Au2TiAl (space group Fm-3m), (331) surface by PBEsol => work function 4.55 eV
monoclinic strontium lead titanium oxide SrPb7Ti12O32 (space group Cm) by HSE06+D3 => net spin moment 0.00 μB/atom
YTa3N6 (space group P21/m), interstitial Fe by r2SCAN, against HSE06's band edges => donor energy level below the bottom of the conduction band 0.35 eV, depth of the defect's deepest level from the nearer band edge 0.53 eV
cubic palladium nitride Pd32N (space group Pm-3m), spin-unpolarized by r²SCAN => formation energy 0.05 eV/atom
trigonal sodium titanium chloride NaTi2Cl6 (space group P-31m) by r²SCAN => ρ 2.59 g/cm3, E_hull (compound itself excluded from the hull) -30 meV/atom, cohesive energy of the solid 3.96 eV/atom
Zn3SeS2 (space group Cc), (101) surface by r2SCAN+rVV10 => surface energy per unit area 0.64 J m-2
rutile FeF2 (space group P42/mnm), neutral Fe vacancy, Fe-rich by r2SCAN+U => energy of formation 3.16 eV
V2P4S13 (space group P-1) by r2SCAN+rVV10 => sliding barrier ΔE_slide 2.69 meV Å⁻²
hexagonal yttrium magnesium nitride Y4MgN3 (space group P63/mmc) by HSE06 => theoretical E_gap 0.00 eV
Sr4Al6O12Se (space group I-43m), (110) surface by r²SCAN (remark: may be polar) => surface energy per unit area 1.33 J m-2
tetragonal gallium telluride Ga2Te5 (space group I4/m) by HSE06 => volume per atom 32.7 Å^3/atom
cubic V-Mn-Co-Ga compound VMnCoGa (space group F-43m) by r²SCAN => net spin moment 0.00 μB/atom; vs experiment: VMnCoGa (alloy, Fm-3m): saturation moment per atom = 0.0925 μB (5 K, magnetization)
trigonal Mg-Ti-Rh compound Mg2TiRh3 (space group P-3m1) by r²SCAN => modulus of rigidity (G) 77 GPa, Young's modulus 199 GPa
orthorhombic hafnium tantalum silicide HfTaSi (101) (space group Fmmm) by r²SCAN => surface energy per unit area 2.59 J m-2
MgZn2-type ZrTc2 by r²SCAN => formation energy -0.35 eV/atom
hexagonal Hf-Ta-Al compound Hf2Ta2Al3 (10-13) (space group P6/mmm) by r²SCAN => surface energy per unit area 2.40 J m-2